Within HSEsol, a Ti₆C₂O(001) slab (P4₂/mnm, no. 136) (film thickness 4.6 Å) is found to have a density of states within about 0.2 eV of the Fermi level of 0.736 states/eV per atom.
Within r2SCAN+SOC, Ta₄AuC₂As (P-6m2, no. 187) is found to have a density of states within about 0.2 eV of the Fermi level of 0.306 states/eV per atom.
Ir₂Co intermetallic (C2/m, no. 12) was studied in PBEsol+SOC, where its density of states within about 0.2 eV of the Fermi level equals 1.193 states/eV per atom, its largest spin moment on one atom equals 1.499 μB and its largest orbital moment on one atom, in size equals 0.058 μB.
The (110) surface plane of Hf₂TaRu intermetallic (P4/mmm, no. 123) (film thickness 4.5 Å) was studied in MS1, where its density of states within about 0.2 eV of the Fermi level equals 0.967 states/eV per atom.
CoNi intermetallic (P-6m2, no. 187) was studied in BEEF-vdW, where its density of states within about 0.2 eV of the Fermi level equals 1.109 states/eV per atom, its mean Fermi velocity equals 3.012 10⁵ m/s, its spin polarisation near the Fermi level equals -73.24 % and its largest spin moment on one atom equals 1.725 μB. Experiment gives CoNi (alloy, Fm-3m) an ordered moment of 1.8 μB (for Co, neutron diffuse scattering).
TaNb2Ge2 (P4/mbm) was studied in HSE06, where its density of states within about 0.2 eV of the Fermi level equals 0.436 states/eV per atom.
Within PBEsol, the (11-20) surface plane of Sc₂HfIr₂ intermetallic (P-3m1, no. 164) (film thickness 6.7 Å) is found to have a density of states within about 0.2 eV of the Fermi level of 0.882 states/eV per atom.
The (010) surface plane of Sc₂Ni₂Zn intermetallic (Immm, no. 71) (film thickness 10.2 Å) was studied in PBEsol, where its density of states within about 0.2 eV of the Fermi level equals 0.845 states/eV per atom.
Within LDA, a Ba₂Zn₂SiSn(11-20) slab (P-6m2, no. 187) (film thickness 6.7 Å) is found to have a density of states within about 0.2 eV of the Fermi level of 0.498 states/eV per atom.
The (11-20) surface plane of cobalt bismuth oxide (Co₂BiO₆) (P-31m, no. 162) (film thickness 7.3 Å) was studied in PBEsol, where its density of states within about 0.2 eV of the Fermi level equals 0.695 states/eV per atom, its spin polarisation near the Fermi level equals -31.63 % and its largest spin moment on one atom equals 1.248 μB.
Within TM, manganese cobalt sulfide (MnCoS₂) (P-4m2, no. 115) is found to have a density of states within about 0.2 eV of the Fermi level of 0.664 states/eV per atom and a mean Fermi velocity of 2.199 10⁵ m/s.
Within r2SCAN+rVV10, Fe₂PtPdNi₂ intermetallic (P4/mmm, no. 123) is found to have a density of states within about 0.2 eV of the Fermi level of 0.920 states/eV per atom, a spin polarisation near the Fermi level of -65.05 % and a largest spin moment on one atom of 3.167 μB.
The (10-10) surface of Y3Rh2NiIn3 (P-62m) (6.4 Å film) was studied in HSE06, where its density of states within about 0.2 eV of the Fermi level equals 0.493 states/eV per atom.
The (0001) surface plane of InSn₃ intermetallic (P6₃/mmc, no. 194) (film thickness 10.9 Å) was studied in PBEsol (remark: doubtful), where its density of states within about 0.2 eV of the Fermi level equals 0.505 states/eV per atom.
The (100) surface plane of AuSn intermetallic (Pnma, no. 62) (film thickness 8.7 Å) was studied in r2SCAN, where its density of states within about 0.2 eV of the Fermi level equals 0.466 states/eV per atom.
The (11-20) surface plane of lanthanum chromium arsenide (LaCrAs₂) (R-3m, no. 166) (film thickness 4.0 Å) was studied in PBEsol, where its density of states within about 0.2 eV of the Fermi level equals 0.577 states/eV per atom, its spin polarisation near the Fermi level equals 91.85 % and its largest spin moment on one atom equals 2.809 μB.